First-principles data

r2SCAN meta-GGA gives Ca₂SnO₄ in No. 74 a G of 40.3 GPa, an E of 108 GPa, a Poisson's ratio σ of 0.34, a ρ_calc of 4.26 g/cm^3, a bulk modulus under hydrostatic loading of 114 GPa and a Ranganathan–Ostoja-Starzewski anisotropy index of 1.3. Experimentally, Ca2SnO4 (orthorhombic Pb2PtO4-type, Pbam) has a bulk modulus of 125 GPa (300 K, high-pressure synchrotron powder XRD).

r2SCAN meta-GGA gives CaHfZn₂ in No. 123 a G of 40.4 GPa, an E of 102 GPa, a Poisson's ratio σ of 0.26, a ρ_calc of 7.11 g/cm^3, a bulk modulus under hydrostatic loading of 70.3 GPa and a Ranganathan–Ostoja-Starzewski anisotropy index of 1.1.

r2SCAN meta-GGA predicts that PtIn₇GeO₈ in No. 216 has a G of 53.2 GPa, an E of 140 GPa, a Poisson's ratio σ of 0.31, a ρ_calc of 7.47 g/cm^3, a bulk modulus under hydrostatic loading of 125 GPa and a Ranganathan–Ostoja-Starzewski anisotropy index of 0.38.

r2SCAN meta-GGA predicts that SrHfRh2 in P4/mmm has a G of 43.3 GPa, an E of 114 GPa, a Poisson's ratio σ of 0.32, a ρ_calc of 9.82 g/cm^3, a bulk modulus under hydrostatic loading of 104 GPa and a Ranganathan–Ostoja-Starzewski anisotropy index of 0.39.

r²SCAN+U gives AgCoF5 in C2/c a G of 20.4 GPa, an E of 51.2 GPa, a Poisson's ratio σ of 0.25, a ρ_calc of 4.55 g/cm^3, a bulk modulus under hydrostatic loading of 33.5 GPa and a Ranganathan–Ostoja-Starzewski anisotropy index of 17.

r²SCAN+U gives MgFeTi(PO₄)₃ in No. 161 a G of 64.7 GPa, an E of 168 GPa, a Poisson's ratio σ of 0.30, a ρ_calc of 3.17 g/cm^3, a bulk modulus under hydrostatic loading of 136 GPa and a Ranganathan–Ostoja-Starzewski anisotropy index of 0.11.

r2SCAN meta-GGA gives Nb₂InC MAX phase in No. 194 a G of 104 GPa, an E of 260 GPa, a Poisson's ratio σ of 0.24, a ρ_calc of 8.21 g/cm^3, a bulk modulus under hydrostatic loading of 170 GPa and a Ranganathan–Ostoja-Starzewski anisotropy index of 0.08. When it is measured, the density is 8.3 g/cm³ (theoretical density from lattice parameters).

r²SCAN+rVV10 predicts that Ca₃Se₂S in No. 71 has a G of 39.4 GPa, an E of 96.0 GPa, a Poisson's ratio σ of 0.22, a ρ_calc of 3.46 g/cm^3, a bulk modulus under hydrostatic loading of 56.7 GPa and a Ranganathan–Ostoja-Starzewski anisotropy index of 0.35.

r²SCAN+rVV10 gives PtRhTe₃ in No. 166 a G of 23.9 GPa, an E of 63.7 GPa, a Poisson's ratio σ of 0.33, a ρ_calc of 9.60 g/cm^3, a bulk modulus under hydrostatic loading of 57.8 GPa and a Ranganathan–Ostoja-Starzewski anisotropy index of 1.4.

r2SCAN meta-GGA gives Ca₄InSnN₂ in No. 38 a G of 37.0 GPa, an E of 90.0 GPa, a Poisson's ratio σ of 0.21, a ρ_calc of 4.03 g/cm^3, a bulk modulus under hydrostatic loading of 51.8 GPa and a Ranganathan–Ostoja-Starzewski anisotropy index of 0.41.

r2SCAN meta-GGA predicts that CaCuAs in No. 187 has a G of 43.6 GPa, an E of 109 GPa, a Poisson's ratio σ of 0.24, a ρ_calc of 4.91 g/cm^3, a bulk modulus under hydrostatic loading of 68.5 GPa and a Ranganathan–Ostoja-Starzewski anisotropy index of 0.63.

r2SCAN meta-GGA predicts that Y3InN in P63/mmc has a G of 47.2 GPa, an E of 116 GPa, a Poisson's ratio σ of 0.23, a ρ_calc of 5.71 g/cm^3, a bulk modulus under hydrostatic loading of 71.6 GPa and a Ranganathan–Ostoja-Starzewski anisotropy index of 0.66.

r2SCAN meta-GGA gives YFeCoSi₂ in No. 119 a G of 104 GPa, an E of 243 GPa, a Poisson's ratio σ of 0.17, a ρ_calc of 5.88 g/cm^3, a bulk modulus under hydrostatic loading of 122 GPa and a Ranganathan–Ostoja-Starzewski anisotropy index of 0.07.

r2SCAN meta-GGA predicts that Ti₂CN in No. 123 has a G of 214 GPa, an E of 513 GPa, a Poisson's ratio σ of 0.20, a ρ_calc of 5.17 g/cm^3, a bulk modulus under hydrostatic loading of 282 GPa and a Ranganathan–Ostoja-Starzewski anisotropy index of 0.01. In the lab, Ti2CN (alloy, Fm-3m) shows a Young's modulus of 430 GPa (sound velocity) and a Poisson's ratio of 0.17 (sound velocity).

r2SCAN meta-GGA predicts that Zr₂NS in No. 194 has a G of 104 GPa, an E of 261 GPa, a Poisson's ratio σ of 0.25, a ρ_calc of 6.33 g/cm^3, a bulk modulus under hydrostatic loading of 177 GPa and a Ranganathan–Ostoja-Starzewski anisotropy index of 0.18.

r2SCAN meta-GGA gives V₃W₂Mo₃ in No. 71 a G of 96.7 GPa, an E of 258 GPa, a Poisson's ratio σ of 0.33, a ρ_calc of 11.4 g/cm^3, a bulk modulus under hydrostatic loading of 257 GPa and a Ranganathan–Ostoja-Starzewski anisotropy index of 0.47.